[r2SCAN] AlAs in I4/mmm: formation energy = -0.27 eV per atom; vs experiment: AlAs (F-43m): formation enthalpy = -27.8 kcal/mol, or -0.603 eV/atom (298 K)
[LDA] MnPt3Ni12 in P4/mmm: magnetic moment = 0.72 μB per atom
[rVV10] CS14 in R-3m, pressurized to 0.5 GPa: hole mass (harmonic mean over directions) = 2.952 m_e
[BEEF-vdW] Sr2MnReO6 in Fm-3m (remark: doubtful): volume = 12.9 Å³ per atom
[PBEsol] ReFe in C2/m: density of states within about 0.2 eV of the Fermi level = 1.045 states/eV per atom, mean Fermi velocity = 3.412 10⁵ m/s
[r2SCAN] NiIn4Ag in P4/mmm, +0.5% equibiaxial strain in (001): volume = 20.7 Å³ per atom
[evGW@r²SCAN] Al6S2OSe6 in Imm2: calculated smallest direct gap = 4.956 eV
[r2SCAN] CoNiZnO4 in Imma: magnetic moment = 0.14 μB per atom
[r2SCAN] Rh3Cd2In in P4/mmm: density of states within about 0.2 eV of the Fermi level = 0.442 states/eV per atom, shear modulus (Hill average) = 65.45 GPa, Young's modulus (Hill average) = 172.6 GPa, elastic constant C11 = 209.7 GPa, elastic constant C12 = 135.2 GPa, elastic constant C13 = 133.4 GPa
[AM05] Cs2CrClBr5 in I4mm, FM ordering: density of states within about 0.4 eV of the Fermi level = 0.900 states/eV per atom, spin polarisation near the Fermi level = 49.44 %, largest spin moment on one atom = 2.248 μB
[r2SCAN] FeTi2Si2 in C2/m: calculated band gap = 0.00 eV
[vdW-DF2] B4PAsSb2 in Amm2: electron effective mass = 0.47 electron masses
[MACE-MPA-0 (machine-learned potential)] Co3Ni5 in I-4m2: volume = 11.0 Å³ per atom
[HSE06] Ta4Pt5Pd in P4/mmm, fixed V4Pt5Pd cell: calculated band gap = 0.00 eV
[PET-OMAD-S (machine-learned potential)] Cu3NbS4 in I-42m: formation energy = -0.55 eV per atom
[PBEsol] Cu3SbSe4 in Pc: formation energy = -0.11 eV per atom; vs experiment: Cu3SbSe4 (I-42m): formation enthalpy = -178.6 kJ/mol, or -0.2314 eV/atom (powder, 298 K, EMF)